Computed values

With HSE06+D3(BJ), we obtain for an ultrathin sheet of Mg<sub>2</sub>VI<sub>6</sub> [#12] (1-layer slab) (remark: doubtful) an electron effective mass m* of 1.32 m_0.
Calculations on a neutral As vacancy in Ba2Au2SnAs [P-6m2] (24-atom cell) with GGA-PBEsol (remark: doubtful) yield a N(E) within ~0.4 eV of E<sub>F</sub> of 0.447 states/eV per atom.
With MS-PBEl, we obtain for CrB-type scandium monosilicide [#63] a N(E) within ~0.4 eV of E<sub>F</sub> of 0.490 states/eV per atom.
With r2SCAN+SOC, we obtain for the (100) surface of TaNb<sub>8</sub> [#139] (19.6 Å thin film) an E<sub>vac</sub> − E<sub>F</sub> of 3.6 eV.
Calculations on a (100) slab of RbMgAgTe<sub>2</sub> (t ≈ 9 Å, outermost Te atoms replaced with S) with HSE06 yield an electron affinity (EA) of 2.4 eV.
Calculations on the (100) surface of InPO4 [I-4] (7.8 Å film) with GGA-PBEsol yield an IP of 8.3 eV.
Calculations on Rh<sub>3</sub>Co<sub>4</sub> [#160] with vdW-DF-C09 yield a magnetization M of 1.0 μB per atom.
With GGA-PBEsol, we obtain for Sn<sub>2</sub>BiSbSe<sub>5</sub> [#8] an E<sub>f</sub> of -0.3 eV/atom.
Calculations on CdHg2SSe2 [Cmc21] with HSE06 yield an a-axis length of 12.90 Å, a lattice parameter b of 7.444 Å, a unit-cell edge length c of 7.024 Å, a calculated density of 6.930 g/cc, a mean nearest-neighbour distance of 2.596 Å and a minimum interatomic distance of 2.553 Å.
Calculations on the (100) surface of BaCu<sub>2</sub>P<sub>2</sub> [#129] (8.5 Å thin film) with GGA-PBEsol yield a calculated E<sub>gap</sub> of 0.0 eV.
With r2SCAN+D4, we obtain for an ultrathin sheet of SbSeCl [#166] (2L) a calculated E<sub>gap</sub> of 1.5 eV.
Calculations on Zr<sub>4</sub>Pd<sub>3</sub>PtIn<sub>8</sub> [#139] with r2SCAN+SOC yield a N(E) within ~0.4 eV of E<sub>F</sub> of 0.424 states/eV per atom.
With GGA-PBEsol, we obtain for a neutral Co vacancy defect (Vac<sub>Co</sub>) (4-fold site) in FeCo<sub>6</sub>P<sub>4</sub> [#187] (33-atom supercell, referenced to the pure elements) (remark: not the ground state) a defect formation enthalpy ΔH<sub>f</sub> of 0.9 eV.
With BEEF-vdW, we obtain for a neutral Mo vacancy in MoNi6Al [P4/mmm] (32-atom cell, from the pure elements) (remark: doubtful: it includes the strain energy of another functional's geometry) a defect formation enthalpy ΔH<sub>f</sub> of 0.3 eV.
Calculations on the (10-11) surface of TiPt<sub>2</sub>Al<sub>4</sub> [#166] (10.9 Å thin film) with HSE06 (remark: doubtful: it includes the strain energy of another functional's geometry) yield a surface energy γ of 1.8 J m-2.
Calculations on the (101) surface of Rh5Zn [P4/mmm] (10.5 Å film) with LDA yield an E<sub>vac</sub> − E<sub>F</sub> of 5.0 eV.
With optB88-vdW, we obtain for a Sr substitutional on La (Sr<sub>La</sub>) in La<sub>2</sub>IrIn<sub>8</sub> [#65] (1 in every 6 substituted) a N(E) within ~0.4 eV of E<sub>F</sub> of 0.427 states/eV per atom.
Calculations on a Co substitutional on Al (Co<sub>Al</sub>) (4-fold site) in brownmillerite C2A (1 in every 8 substituted) with r²SCAN yield a total spin moment m<sub>s</sub> of the cell of 4 μB and a largest on-site spin moment of 2.806 μB.
Calculations on BaO<sub>6</sub>Br<sub>2</sub> [#15] with optPBE-vdW (remark: doubtful: it includes the strain energy of another functional's geometry) yield an E<sub>f</sub> of -0.9 eV/atom. Measurements on it find a formation enthalpy of -752.7 kJ/mol (compiled standard thermochemical table).
With r2SCAN+rVV10, we obtain for a Te substitutional on Se (Te<sub>Se</sub>) in AgSe<sub>2</sub>NbO<sub>7</sub> [#63] (1 in every 8 substituted) (remark: doubtful: it includes the strain energy of another functional's geometry) an energy of substitution of -0.8 eV.
Calculations on Se substituting for I (site 3 of 6) in MgI2 [P3m1] (1 in 24) with PET-OMat-S+D3(BJ) (machine-learned potential) yield an energy of substitution of 1.7 eV.
With vdW-DF2, we obtain for the (010) surface of HfCoSi [#62] (3.8 Å thin film) a calculated E<sub>gap</sub> of 0.0 eV.
Calculations on the (001) surface of SrCa<sub>3</sub>Rh [#2] (14.1 Å thin film) with GGA-PBEsol yield a N(E) within ~0.2 eV of E<sub>F</sub> of 0.674 states/eV per atom.
Calculations on the (110) surface of Pd<sub>2</sub>AgSn [#225] (6.8 Å thin film) with r²SCAN yield a N(E) within ~0.2 eV of E<sub>F</sub> of 0.460 states/eV per atom.